First-principles data

- Ni2Cu3 (C2/m), (001) slab, 15.9 Å thick film: PW91 density of states within about 0.2 eV of the Fermi level 0.879 states/eV per atom, spin polarisation near the Fermi level -32.45 %, largest spin moment on one atom 0.324 μB
- CsRbBi2F8 (P2/m): PBEsol density 5.778 g/cm³, mean distance to the nearest neighbour 2.404 Å, lattice constant a 7.244 Å, lattice constant b 4.174 Å, lattice constant c 7.876 Å, β of the conventional cell 107.9 °
- TiTaSiGe (Pmmn), (100) surface, 7.2 Å film: r2SCAN work function 4.02 eV
- InAlGa2Sb4 (Pmm2): PBE+D3(BJ) (remark: doubtful: it includes the strain energy of another functional's geometry) energy of mixing from InGa3Sb4 and InAl3Sb4 in the Pmm2 structure 3.251 meV/atom
- cinnabar CdTe, (10-10) slab, 17.0 Å thick film: PBEsol calculated band gap 0.53 eV; vs observed: bulk CdTe (phase not stated): band gap 1.5 eV (rounded value)
- HfTaZr2Nb4W4 (Pmm2): MACE-MPA-0 (machine-learned potential) bulk modulus 178 GPa
- Hf2ZrTiO8 (Pmm2), F(O) defect (site 2 of 6), 1-in-16 replacement: PBE substitution energy 0.67 eV
- SnSiO4 (Cmmm): revPBE calculated band gap 2.32 eV
- CdSnO3 (C2/m), (001) slab, 21.1 Å thick film: PBE electron affinity 6.01 eV
- NiCuAl2 (P4/mmm): PBEsol density of states within about 0.2 eV of the Fermi level 0.225 states/eV per atom, mean Fermi velocity 8.782 10⁵ m/s
- La2NiSnO6 (P2_1/c), (010) slab, 5.8 Å thick film: PBE mean distance to the nearest neighbour 2.080 Å, distance between the film's outermost nuclei 4.990 Å, shortest distance between two atoms 1.972 Å
- Pt2SeS3, sheet: PBE (remark: doubtful: it includes the strain energy of another functional's geometry) energy of mixing from PtS2 and PtSe2 as such sheets 6.751 meV/atom
- In3Ga3Sb2As4 (Cm): LDA energy of mixing from InGaSb2 and InGaAs2 in the R3m structure 13.98 meV/atom
- wurtzite BP (P6_3mc): r2SCAN volume 11.7 Å³ per atom; vs observed: BP (F-43m): volume 11.77 Å³/atom (diffraction)
- B1 LiH, (110) slab, 8.5 Å thick film: r2SCAN calculated smallest direct gap 3.811 eV
- Mg2Pt2TiMnO8 (C2/m): PET-OMat-S (machine-learned potential) elastic Debye temperature 357.4 K
- Al4InGaTe3Se3, sheet: r2SCAN ionization energy 5.78 eV
- PtS2 (P-3m1): r2SCAN+rVV10 (remark: doubtful: it relaxed to a cell whose proportions differ from the given one's by over 8%) calculated band gap 0.80 eV; vs observed: band gap 0.7 eV (powder, quoted from Hulliger)
- TiGeSi (Fdd2), (010) surface, 8.6 Å film: WC (remark: doubtful: it includes the strain energy of another functional's geometry) surface energy 1.90 J/m²
- Sn2Si3C4Ge (R3m): PBEsol lowest optical phonon at the zone centre (negative if imaginary) 67.79 cm⁻¹
- Al4As3F3 (Cm), (010) slab, 5.9 Å thick film: HSE06@PBE electron affinity 4.12 eV
- SrLaCuO4 (I4mm): r2SCAN (remark: doubtful: it includes the strain energy of another functional's geometry) formation energy -2.46 eV per atom
- MoCo (P4/mmm): PBEsol lattice constant a 2.615 Å, lattice constant c 3.656 Å, density 10.29 g/cm³, mean distance to the nearest neighbour 2.600 Å, shortest distance between two atoms 2.600 Å
- GeSiO4 (C2), N(O) defect (site 2 of 5), dopant: N, 12.5%: PBE+D3 net spin moment of the cell 1 μB, largest spin moment on one atom 0.689 μB